B2 NiTi (Pm-3m)
functional: MEAM (force field)
average volume per atom: 13.5 Å³/atom
measured: NiTi (P21/m): volume 13.73 Å³/atom (diffraction)

Ru$_{2}$PtIrSi$_{4}$ (No. 6)
functional: GGA-PBE
mean bond length between the Ir site and its 6 nearest neighbours: 2.472 Å

GeSi2N4 (Pm), +3% uniaxial strain along [100]
functional: GGA-PBEsol
distance from germanium to the furthest atom in its first coordination sphere: 1.851 Å
average Poisson strain: -0.835 %

PbRu2ZrO6 (P4/mmm)
functional: rVV10
remark: doubtful
D(E$_{F}$): 0.643 states/eV per atom

AlBi₂Cl₂Pd₃ (I-4m2, tetragonal), at a pressure of 2 GPa
functional: PBE+D3(BJ)
average volume per atom: 20.9 Å³/atom

TiNiSi (F-43m)
functional: GGA-PBE
directional harmonic mean hole mass ⟨1/m$_{h}$*⟩⁻¹: 1.138 m_0

Li$_{2}$MnO$_{2}$F (No. 9), +2% biaxial (001) strain at constant perpendicular cell length
functional: GGA-PBEsol
directional harmonic mean hole mass ⟨1/m$_{h}$*⟩⁻¹: 1.544 m_0
largest local spin magnetic moment μ$_{spin}$: 3.614 Bohr magnetons
elastic strain energy: 4.167 meV/atom
mean in-plane stress (negative in compression): 4.354 GPa

aluminum phosphate (No. 82), (001) biaxial strain, ε = -2.25%
functional: r²SCAN
average volume per atom: 14.8 Å³/atom
measured: unstrained AlPO4 (I-4): volume 12.94 Å³/atom (diffraction)

Al$_{3}$Sb (No. 139)
functional: PBE+D3(BJ)
remark: doubtful: differences from other cells or methods may come from unequal k-meshes, smearings or other settings
wavenumber of the lowest-lying optical phonon at the Brillouin zone centre (negative if imaginary): -31.58 cm^-1

MnFe$_{2}$Pd$_{4}$Ni$_{5}$ (No. 25)
functional: GGA-PBEsol
unit-cell parameter a: 3.670 Å
b-axis lattice constant: 3.690 Å
unit-cell parameter c: 10.87 Å
ρ: 9.993 g/cm³
average nearest-neighbor distance: 2.529 Å

Ga$_{2}$B$_{2}$N$_{3}$P (No. 25)
functional: DFT-LDA
computed smallest direct gap: 1.405 eV

rock salt manganese sulfide (No. 225), cell parameters taken from CdS
functional: GGA-PBEsol
remark: doubtful; without LO-TO splitting
highest-frequency Γ mode without LO–TO splitting: 75 cm^-1
measured: unstrained MnS (rock salt, Fm-3m): highest zone-centre phonon 185 cm⁻¹ (infrared reflectance)